According to PET-OMat-S (machine-learned potential), GaSc3N4 (Pm) has an enthalpy of formation of -1.4 eV/atom.

At the GGA-PBEsol level, a slab model of the (110) surface of Co2GaAl (about 8 Å thick, with Sn for the outermost Al) shows a work function of 4.6 eV.

At the GGA-PBE level, a 2D slab of BiSb3SeTe5 shows an electron affinity (EA) of 4.3 eV.

According to GGA-PBE, orthorhombic Cu4MnCdSn2S8 (Amm2, orthorhombic) has a theoretical density of 4.471 g/cm³, an average nearest-neighbor distance of 2.361 Å, a unit cell dimension a of 7.878 Å, a unit cell dimension b of 7.876 Å, a c of 10.96 Å and a mean nearest-neighbour (NN) distance of manganese for a coordination number of 4 of 2.422 Å.

According to MACE-MPA-0+D3(BJ) (machine-learned potential), Na2BiNbO6 (Fm-3m) has an enthalpy of formation of -1.9 eV/atom.

According to GGA-PBE, hexagonal Rh3CuPd2 (P-62m, hexagonal) has an enthalpy of formation of 0.1 eV/atom.

According to HSE, the (11-20) surface of trigonal GeSi2 (P3m1, trigonal) (5.8 Å film, hydrogen-capped) has an ionization energy of 5.2 eV.

According to revPBE, the (110) surface of L10 TiGa (P4/mmm, tetragonal) (15.7 Å film) has an electronic density of states near the Fermi level (within about 0.2 eV) of 0.854 states/eV per atom.

At the r²SCAN level, the (10-10) surface of rhombohedral CoNiSi4 (R-3m, rhombohedral) (5.4 Å film) shows a work function of 4.9 eV.

According to DFT-LDA, rhombohedral ScAlO3 (R3c, rhombohedral) has an ε(0) of 14.

At the GGA-PBEsol level, tetragonal Ba2F2ClI (P4mm, tetragonal) shows a unit cell dimension a of 4.406 Å, a c of 8.087 Å, a theoretical density of 5.025 g/cm³, an average nearest-neighbor distance of 2.868 Å and a mean nearest-neighbour (NN) distance of chlorine for a coordination number of 8 of 3.265 Å.

At the r²SCAN level, the (001) surface of orthorhombic CoWP (Pnma, orthorhombic) (6.7 Å film) shows an E_surf of 2.6 J m-2.

According to GGA-PBE, a neutral Al vacancy in trigonal InAlN2 (P3m1, trigonal) (36-atom cell) has an average outward displacement of the defect's nearest neighbors of 0.388 Å and a largest host-atom relaxation distance of 0.416 Å.

According to revPBE+D3(BJ), monoclinic Al3As2PO12 (C2, monoclinic) has a calculated band gap of 4.2 eV.

According to GGA-PBEsol, rhombohedral InAlAs2 (R3m, rhombohedral) has a calculated largest gap near E_F of 0.403 eV and a calculated energy gap between occupied and unoccupied states of 0.403 eV.

According to r²SCAN, orthorhombic Na6AuAgO4 (Cmmm, orthorhombic) has a conduction-band effective mass of 1.15 m₀.

At the GGA-PBEsol level, tetragonal TiNbO4 (I-4m2, tetragonal) (remark: doubtful) shows an electronic density of states near the Fermi level (within about 0.4 eV) of 0.505 states/eV per atom and a near-E_F spin polarization of 40.81 %.

At the r²SCAN level, monoclinic W9Ge6Si10Sb2 (C2/m, monoclinic) (far pair) shows an electronic density of states near the Fermi level (within about 0.4 eV) of 0.209 states/eV per atom and a pair binding energy (negative = bound) of -0.122 eV.

According to GGA-PBEsol, hexagonal NbCr2 (P6_3/mmc, hexagonal) has an enthalpy of formation of 0.0 eV/atom. In experiments on NbCr2 (Fd-3m), the formation enthalpy is -5 kcal/mol, or -0.0723 eV/atom (298 K).

According to DFT-LDA, the (10-10) surface of trigonal Pb3SeTe2 (P-3m1, trigonal) (11.8 Å film) (remark: doubtful: it includes the strain energy of another functional's geometry) has an E_surf of 0.5 J m-2.

According to HSE, orthorhombic SnGe2SiO8 (Pmmn, orthorhombic) has a calculated band gap of 3.8 eV.

At the MACE-MPA-0 (machine-learned potential) level, tetragonal LaZn2InAs (P4/nmm, tetragonal) shows an enthalpy of formation of -0.5 eV/atom.

At the vdW-DF-C09 level, the (100) surface of Rh2O3(II)-type In2O3 (4.0 Å film) shows an ionization energy of 6.1 eV. Experimentally, In2O3 (Ia-3) has an ionisation energy of 8.15 eV.

At the MS2 level, rhombohedral NbSTe (R3m, rhombohedral) shows a calculated band gap of 0.0 eV.

At the GGA-PBE level, a neutral Zn-on-Zr antisite in Zn4ZrP2As2 (P4/mmm) (36-atom cell) (remark: doubtful: the average over energy may be far from the value at the Fermi level itself, and can even change the other way) shows an electronic density of states near the Fermi level (within about 0.4 eV) of 0.202 states/eV per atom.

According to GGA-PBEsol, Sb on the Ge site (site 1 of 3) in trigonal SnGe (P3m1, trigonal) (1 in 12) has an electronic density of states near the Fermi level (within about 0.4 eV) of 0.195 states/eV per atom.

At the GGA-PBE level, P on the Se site (site 1 of 2) in orthorhombic Pb5SSe4 (Immm, orthorhombic) (25% P) shows a calculated energy gap between occupied and unoccupied states of 0.000 eV.

At the GGA-PBEsol level, As on the Se site (site 1 of 4) in trigonal Cd3ZnSe4 (P3m1, trigonal) (25% As) (remark: doubtful) shows a net spin magnetisation per cell of 0.162 μ_B and a largest atomic spin magnetic moment of 0.050 μ_B.

At the GGA-PBE level, rhombohedral GeS (R3m, rhombohedral) shows an enthalpy of formation of -0.2 eV/atom. When GeS (Pnma) is measured, the formation enthalpy is -69 kJ/mol, or -0.358 eV/atom (298 K).

According to GGA-PBEsol, the (100) surface of tetragonal Cd2SeTe (P4/nmm, tetragonal) (8.3 Å film) has an electron affinity (EA) of 3.9 eV.

According to revPBE, Bi on the Sb site (5-fold site) in tetragonal SrCu2Sb2 (P4/nmm, tetragonal) (25% Bi) has an electronic density of states near the Fermi level (within about 0.4 eV) of 0.318 states/eV per atom.

At the HSE06@PBE level, the (100) surface of monoclinic Ge4Si (C2/m, monoclinic) (5.8 Å film, hydrogen-capped) shows a calculated band gap of 2.3 eV. Experimentally, bulk Ge0.8Si0.2 (diamond, random alloy, Fd-3m) has a band gap of 0.85 eV (300 K).